formula & space group & system & method & remark & result & experiment \\
\hline
CoNi$_2$Cu$_2$ & I4/mmm & - & PBE & - & magnetic moment 0.49 μB per atom & - \\
CrTaTe4 & P2/m & - & LDA & - & magnetic moment 0.40 μB per atom & - \\
RbLaZr2O6 & Amm2 & +2.4% biaxial strain in the (001) plane & PBE & - & lattice constant a 8.589 Å; lattice constant b 6.028 Å; lattice constant c 5.848 Å; density 5.514 g/cm³; mean distance to the nearest neighbour 2.211 Å; shortest distance from Zr to its first shell of neighbours 2.077 Å & - \\
ordered Hf$_{0.5}$Zr$_{0.5}$O$_2$ & Pmmn & +2.25% shear strain between [100] and [001] & PBEsol & - & theoretical band gap 4.18 eV & - \\
ordered Sn$_{0.125}$Si$_{0.375}$Ge$_{0.5}$ & Amm2 & - & PET-OMat-S (machine-learned potential) & - & volume 23.8 Å³ per atom & - \\
NaAgCl$_2$ & P3m1 & - & PBEsol & - & hole mass (harmonic mean over directions) 1.428 m_e & - \\
Ag2Bi2S3Te3 & Cm & - & PBEsol & doubtful: it includes the strain energy of another functional's geometry & formation energy 0.01 eV per atom & - \\
spinel ZnGa2O4 & Fd-3m & - & SevenNet-0 (machine-learned potential) & - & longitudinal speed of sound in a polycrystal 6.506 km/s; transverse speed of sound in a polycrystal 3.282 km/s; elastic Debye temperature 495.5 K & - \\
4H-SiC & P6$_3$mc & -3% uniaxial strain along [0001] & PBE & - & mean electronic relative permittivity 7.035 & unstrained SiC (4-layer polytype, P63mc): electronic permittivity 6.78 (along c, fit to measured refractive indices) \\
ordered YIn$_{0.5}$Ga$_{0.5}$O$_3$ & P$\bar{6}$m2 & - & PBE & - & electron effective mass 0.39 electron masses & - \\
NiCu$_3$ & Cmmm & at 4.5 GPa & r²SCAN & - & density of states within about 0.2 eV of the Fermi level 0.471 states/eV per atom; mean Fermi velocity 5.890 10⁵ m/s & - \\
beta-InSe & - & at 1 GPa & PBE+D3(BJ) & - & theoretical smallest direct gap 0.451 eV & InSe (P63/mmc): band gap 1.34 eV (as the energy of the lowest free exciton, at 17 K, by optical absorption, on a single crystal) \\
Ca$_3$Au$_8$ & Im$\bar{3}$m & - & LDA & doubtful: it includes the strain energy of another functional's geometry & formation energy -0.49 eV per atom & - \\
Fe$_2$Pd & P$\bar{6}$m2 & - & PBEsol & - & theoretical band gap 0.00 eV & - \\
ordered TiSi$_{0.75}$Ge$_{0.25}$ & P2/m & +1.5% uniaxial strain along [100] & r²SCAN & - & density of states within about 0.2 eV of the Fermi level 0.510 states/eV per atom & - \\
alpha-PbO & P4/nmm & - & LDA & - & shear modulus (Hill average) 15.06 GPa; Young's modulus (Hill average) 39.25 GPa; elastic constant C11 78.45 GPa; elastic constant C12 74.69 GPa; elastic constant C13 20.19 GPa & - \\
ZrVTe$_8$ & P422 & - & r²SCAN & doubtful: it includes the strain energy of another functional's geometry & formation energy -0.41 eV per atom & - \\
CdNiO$_2$ & Pmmm & - & PET-OMat-S (machine-learned potential) & - & volume 11.8 Å³ per atom & - \\
BaCl$_2$ & Pnma & -2.4% biaxial strain in the (001) plane & PBEsol & - & energy relative to the unstrained cell 5.798 meV/atom; mean in-plane stress, positive in tension -1.342 GPa & - \\
cubic BaSnO$_3$ & - & - & PBEsol & - & formation energy -2.34 eV per atom & - \\
ordered Hf$_{0.5}$Zr$_{0.5}$PF & - & nanosheet & PBEsol & doubtful & electron affinity 5.04 eV & - \\
ordered KTa$_{0.5}$Nb$_{0.5}$O$_3$ & P4mm & -2% biaxial strain in the (001) plane & HSE06@PBE & - & theoretical smallest direct gap 4.444 eV & - \\
TaCrN$_2$ & Imm2 & - & r²SCAN & - & density 11.35 g/cm³; mean distance to the nearest neighbour 2.116 Å; lattice constant a 2.881 Å; lattice constant b 5.464 Å; lattice constant c 4.851 Å; mean distance from the Cr site to its 6 nearest neighbours 2.135 Å & - \\
ZrMoO5 & I4mm & at 5 GPa & PBEsol & - & lattice constant a 5.250 Å; lattice constant c 9.420 Å; density 3.418 g/cm³; mean distance to the nearest neighbour 1.838 Å; mean distance from the Zr site to its 5 nearest neighbours 1.994 Å & - \\